Calculated properties

1. RbY2SbS5 in P21/c: r²SCAN volume 27.0 Å³ per atom
2. CaGeSi3 in R3m: r²SCAN volume 21.6 Å³ per atom
3. Ra2NiRhO6 in Fm-3m: r2SCAN+U volume 13.5 Å³ per atom
4. ScHfTi in Pmmn: r²SCAN volume 21.3 Å³ per atom
5. U4Tc7Ge6 in Im-3m: GGA-PBE volume 17.0 Å³ per atom
6. La2Pt9B6 in R-3m: GGA-PBE volume 15.2 Å³ per atom
7. RbNbOF4 in C2: r²SCAN volume 16.3 Å³ per atom
8. Na5GdO4 in Pmmn: r²SCAN volume 16.2 Å³ per atom
9. Lu2Ti2BS3 in P-3m1: GGA-PBE volume 16.5 Å³ per atom
10. NbSn13 in Pm: r²SCAN volume 27.2 Å³ per atom
11. N4S4F4 in P-421c: r2SCAN+D4 volume 14.5 Å³ per atom
12. Zr2Pt5In4 in P3m1, no spin: r²SCAN volume 19.2 Å³ per atom
13. RbNa2AuS2 in C2/m: HSE volume 27.7 Å³ per atom
14. Ho3Al10 in Immm: GGA-PBE volume 19.5 Å³ per atom
15. ScTh2PS4 in Pbam: r²SCAN volume 22.3 Å³ per atom
16. CsPd2P2 in C2/m: r2SCAN+rVV10 volume 24.3 Å³ per atom
17. Rb4CaCl6 in R-3c: r2SCAN+rVV10 volume 31.8 Å³ per atom
18. Ca3BN3 in P4/mmm: HSE volume 14.7 Å³ per atom [observed: volume = 14.78 Å³/atom (diffraction)]
19. ClO2F in P1: r2SCAN+rVV10 volume 16.1 Å³ per atom
20. CsPb2LaF8 in P-3m1: HSE volume 19.9 Å³ per atom
21. CrBe4Al in P3m1: GGA-PBEsol volume 9.4 Å³ per atom
22. Na2RuO3 in C2/m: r2SCAN+rVV10 volume 11.0 Å³ per atom [observed: Na2RuO3 (C2/c): volume = 11.30 Å³/atom (diffraction)]
23. CsLiMnSe2 in I-4m2: r2SCAN+rVV10 volume 26.3 Å³ per atom
24. Ce4AuN4Br3 in Amm2: r²SCAN volume 20.2 Å³ per atom